tetragonal AgCuTl2Cl6 (space group I4/mmm)
functional: PBEsol
cell volume per atom: 23.3 Å³ per atom

Al3Ga3S6Te2Se (space group Cm)
functional: PET-OMat-S (machine-learned potential)
cell volume per atom: 25.0 Å³ per atom

monoclinic Mg2GaAl2 (space group P2/m)
functional: MS-B86bl
cell volume per atom: 19.0 Å³ per atom

trigonal BaRuIrO6 (space group P312)
functional: r²SCAN
cell volume per atom: 15.0 Å³ per atom

rhombohedral Y2PdSe (space group R-3m)
functional: SevenNet-l3i5 (machine-learned potential)
cell volume per atom: 25.4 Å³ per atom

monoclinic YNbO4 (space group P2/c)
functional: HSE06
cell volume per atom: 12.1 Å³ per atom
measured: YNbO4 (C2/c): volume = 12.22 Å³/atom (diffraction)

ZrTaAu8 (space group Cmmm)
functional: HSEsol
cell volume per atom: 17.4 Å³ per atom

tetragonal Fe3Co (space group P4/nmm)
functional: SevenNet-l3i5 (machine-learned potential)
cell volume per atom: 11.8 Å³ per atom